Crystal; Symmetry; Case; Theory; Remark; Magnetic moment per atom [μB/atom]; measured
VGeO4; Cmmm; -; DFT (PBEsol); -; 0.16; -
Gd3Ag2As3; P6_3/mmc; -; PBE+U; -; 2.67; -
FeCu; I4_1/amd; -; DFT (PBE); -; 1.22; FeCu (alloy, Fm-3m): saturation moment per atom = 1.162 μB (0 K, saturation magnetization)
MgCoGe2N4; Cm; -; DFT (PBE); -; 0.28; -
Mg7V; I4/mmm; -; DFT (PBE); -; 0.00; -
MnGa4; Im-3m; +2.4% biaxial strain in the (001) plane, other dimensions held; DFT (PBEsol); -; 0.00; -
Mn6InZnN2; P4/mmm; on the lattice of Mn6AgZnN2; DFT (PBEsol); -; 0.69; -
BaEuTi2O6; I-42m; -; HSE06 hybrid DFT; -; 0.70; -
double perovskite LiLa2RuO6; -; ε_biax = -0.75% in the (010) plane; PBE+rVV10L; -; 0.30; -
CoPtNi; Imm2; +1.5% uniaxial deformation along [100]; r2SCAN meta-GGA; -; 1.01; -
NiBi2PbO6; R3; -; PBEsol0; -; 0.20; -
Hf2NbTiO8; P-42m; +0.8% uniaxial strain along [001]; DFT (PBE); -; 0.08; -
WVSe2Te2; P-6m2; using the WMoSe2Te2 cell parameters; rev-vdW-DF2; -; 0.14; -
MnFe2Co; P-6m2; -; DFT-LDA; -; 0.00; -
HfMoTi2O8; Pmmm; -; r2SCAN meta-GGA; -; 0.17; -
ilmenite-type MnSnO3; R-3; +1.5% biaxial strain in the (0001) plane; mBJ; -; 0.00; -
CaMnPb; P4/nmm; -; WC; not the ground state; 1.27; -
MnFe2PdNi2; Cm; -; DFT (PBEsol); -; 1.70; -
MnCoNiAl; P4mm; under +0.75% shear between [110] and [001]; RPBE; -; 1.15; unstrained MnCoNiAl (alloy, Pm-3m): saturation moment per atom = 1.175 μB (5 K, magnetisation isotherm to 50 kOe)
VNbMo2O10; P4mm; under +3.6% shear between [001] and [100]; DFT (PBEsol); -; 0.02; -
Fe2CoNi3B6; Amm2; -0.75% biaxial strain in the (010) plane; DFT (PBEsol); -; 0.18; -
ilmenite TiFeO3; -; -; PBE+U; -; 0.00; -
MnBi2S4; -; 2D slab; PBE+U; -; 0.71; -
BaSrFeBiO6; F-43m; 4 GPa; r2SCAN meta-GGA; not the ground state; 0.30; -
SmLaRh2Pt2; Imm2; -; DFT (PBEsol); -; 0.95; -
CaCrF5; C2/c; -; PBE+U; -; 0.00; -
MnFeCo2Ni4; C2/m; -2.4% uniaxial deformation along [001]; DFT (PBE); -; 1.30; -
NaGdO2; I4_1/amd; ε_biax = +1% in the (001) plane; r2SCAN0; -; 1.75; -
MnFePd3Ni3; Amm2; -; DFT (PBEsol); -; 1.19; -
MoFe2Al; I4/mmm; -; r2SCAN meta-GGA; -; 0.00; -
Fe13Ni3; P4/mmm; -; WC; -; 2.18; -
CsKCrF6; F-43m; -; DFT-LDA; -; 0.22; -